Computed values

compound  symmetry  system  functional  result  expt.
Mg3SeTe2  Imm2  ε_biax = +2.25% in the (010) plane, all other strains zero  GGA-PBEsol  wavenumber of the lowest-lying optical phonon at the Brillouin zone centre (negative if imaginary) 52.59 1/cm  -
CrTi3ZrN5  I4mm  -  MACE-MPA-0 (machine-learned potential)  compression modulus 243 GPa  -
TiLaKO4  P4/nmm  +2% isotropic strain within the (001) plane  CHGNet 0.3.0 (machine-learned potential)  mean atomic volume 14.8 Å³/atom  unstrained TiLaKO4 (P4/nmm): volume 14.20 Å³/atom (298 K, diffraction)
In3GaTe2S2  P3m1  -  r²SCAN  electron band mass 0.15 m₀  -
ZrHfPb2O6  P4/mmm  -  HSE06@PBE  calculated band gap E_g 3.51 eV  -
YSc4InN6  C2/m  +0.8% biaxial strain in the (001) plane  GGA-PBEsol  orientationally averaged effective hole mass (harmonic average) 0.486 m₀; strain energy E_s 1.948 meV/atom; direction-averaged in-plane stress σ_ip (positive for tension) 3.427 GPa  -
Cd3CTe  Pmmm  -  SevenNet-l3i5 (machine-learned potential)  formation energy per atom 0.46 eV per atom  -
Re2S3Se  P3m1  -  rev-vdW-DF2  formation energy per atom -0.35 eV per atom  -